{"formula": "CSi2", "sg": "P-3m1", "xc": "PBEsol", "calculated band-gap energy [eV]": 0.00}
{"formula": "Ge2SeS", "sg": "Pmc21", "xc": "PBEsol+SOC", "calculated band-gap energy [eV]": 0.82, "measured": "Ge2SeS (alloy, Pnma): band gap = 1.38 eV (polarised absorption and photoreflectance)"}
{"formula": "wurtzite zinc telluride", "sg": "P63mc", "case": "(10-10) face, thickness t = 7.5 Å", "xc": "PBE0@PBE", "calculated band-gap energy [eV]": 3.26, "measured": "ZnTe (P63mc): band gap = 2.3 eV (nanostructure, micro-photoluminescence of single nanowires at room temperature)"}
{"formula": "iron cobalt oxide FeCoO4", "sg": "P2/m", "case": "free-standing 2D crystal, 2-layer-thick film", "xc": "optB88-vdW", "calculated band-gap energy [eV]": 0.00}
{"formula": "Ge2N2O", "sg": "Cc", "case": "(010) surface, 8.1 Å film", "xc": "HSE06@PBE", "calculated band-gap energy [eV]": 3.13}
{"formula": "intermetallic MgIn2", "sg": "C2/m", "case": "(010) face, thickness t = 10.8 Å", "xc": "PBEsol", "calculated band-gap energy [eV]": 0.00}
{"formula": "Zn5MgS2Se3Te", "sg": "Pm", "xc": "HSE06@PBE", "calculated band-gap energy [eV]": 1.72}
{"formula": "hafnium tin oxide HfSnO4", "sg": "Cmmm", "case": "(100) face, thickness t = 16.9 Å", "xc": "r2SCAN", "calculated band-gap energy [eV]": 1.91}
{"formula": "α-GeTe", "sg": "R3m", "xc": "HSE06@PBE", "calculated band-gap energy [eV]": 0.61, "measured": "optical gap = 0.8 eV (crystalline, approximate absorption edge, probably Burstein-shifted above the true gap)"}
{"formula": "FeOsSb3As", "sg": "Pm", "xc": "PBEsol", "calculated band-gap energy [eV]": 0.00}
{"formula": "Cd4BeSe2Te3", "sg": "Cm", "case": "(010) face, thickness t = 8.7 Å", "xc": "PBEsol+D3", "calculated band-gap energy [eV]": 1.62}
{"formula": "cadmium zinc oxide CdZn3O4", "sg": "P3m1", "xc": "RPBE+D3", "calculated band-gap energy [eV]": 0.26, "measured": "CdZn3O4 (alloy, P63mc): band gap = 2.46 eV (film, near-band-edge luminescence)"}
{"formula": "Ga2TeSe", "sg": "Cm", "case": "free-standing 2D crystal, 1L", "xc": "HSE06@PBE", "calculated band-gap energy [eV]": 2.12, "measured": "GaTe0.5Se0.5 (alloy, monoclinic, C2/m): band gap = 1.8 eV (nanostructure, photoluminescence)"}
{"formula": "anatase HfO2", "sg": "I41/amd", "case": "(001) surface, 5.2 Å film", "xc": "PBEsol", "calculated band-gap energy [eV]": 3.91, "measured": "bulk HfO2 (phase not stated): band gap = 5.8 eV (approximate value)"}
{"formula": "magnesium indium hafnium oxide MgIn2HfO6", "sg": "P-3m1", "case": "(11-20) face, thickness t = 3.5 Å", "xc": "HSE06@PBE", "calculated band-gap energy [eV]": 3.59}
{"formula": "anticotunnite disodium sulfide", "xc": "PBE", "calculated band-gap energy [eV]": 2.16}
{"formula": "Sn2S3Se", "sg": "Cm", "case": "sheet, 3 layers", "xc": "LDA", "calculated band-gap energy [eV]": 0.84}
{"formula": "C", "sg": "Fmmm", "case": "sheet, 3 layers", "xc": "non-SCC DFTB+LJ (tight binding)", "calculated band-gap energy [eV]": 0.00, "measured": "C (graphene, P6/mmm): band gap = 0.26 eV (monolayer, film, epitaxial graphene on SiC, substrate-induced gap)"}
{"formula": "WSBr", "sg": "F-43m", "case": "(001) face, thickness t = 15.1 Å", "xc": "HSE06@PBE", "calculated band-gap energy [eV]": 1.42}
{"formula": "rock-salt BaS", "sg": "Fm-3m", "xc": "HSE06", "calculated band-gap energy [eV]": 3.09, "measured": "band gap = 3.8 eV (rock salt)"}
{"formula": "Al2Ga2InAsP4", "sg": "Cm", "xc": "HSE06@PBE", "calculated band-gap energy [eV]": 2.21}
{"formula": "Nb3Te4", "sg": "P63/m", "case": "(0001) surface, 5.5 Å film", "xc": "PBE", "calculated band-gap energy [eV]": 0.00, "measured": "bulk Nb3Te4 (Nb3Te4 type, P63/m): band gap = 0 eV (a metal, no gap)"}
{"formula": "α-lead difluoride", "sg": "Pnma", "case": "(010) face, thickness t = 7.7 Å", "xc": "PBEsol", "calculated band-gap energy [eV]": 4.35, "measured": "bulk PbF2 (CaF2 type, Fm-3m): band gap = 5.0 eV (approximate)"}
{"formula": "Pb3S2Se", "sg": "Immm", "case": "(001) face, thickness t = 6.3 Å", "xc": "LDA", "calculated band-gap energy [eV]": 0.00}
{"formula": "lithium chloride", "sg": "P63mc", "xc": "vdW-DF-cx", "calculated band-gap energy [eV]": 5.88, "measured": "LiCl (rock salt, Fm-3m): band gap = 9.4 eV (mostly low-temperature values)"}
{"formula": "In3AsSb2", "sg": "Imm2", "case": "(100) face, thickness t = 4.6 Å", "xc": "PBE", "calculated band-gap energy [eV]": 1.15}
{"formula": "rhombohedral molybdenum(IV) sulfide", "case": "free-standing 2D crystal, 2-layer-thick film", "xc": "HSE06", "remark": "doubtful: the step to a band edge, which was taken from another method's bands, may not hold here", "calculated band-gap energy [eV]": 1.81}
{"formula": "ZrNb2CN2", "sg": "Immm", "case": "(010) surface, 4.5 Å film", "xc": "r2SCAN", "calculated band-gap energy [eV]": 0.00}
{"formula": "GaSb3Se2Te4", "case": "free-standing 2D crystal", "xc": "PBE", "remark": "doubtful: the gap is so narrow that the bands may be crossed or inverted", "calculated band-gap energy [eV]": 0.08}
{"formula": "r-BN", "sg": "R3m", "case": "sheet, 2 layers", "xc": "r²SCAN+rVV10", "calculated band-gap energy [eV]": 5.05, "measured": "BN (R3m): optical gap = 6.15 eV (film, 1 layer, 4 K, deep-UV reflectance contrast)"}
{"formula": "rock-salt TlBr", "sg": "Fm-3m", "xc": "PBE", "calculated band-gap energy [eV]": 2.28, "measured": "TlBr (CsCl type, Pm-3m): band gap = 2.68 eV"}
{"formula": "BaSrSbVO6", "sg": "F-43m", "xc": "PBE+U", "calculated band-gap energy [eV]": 0.00}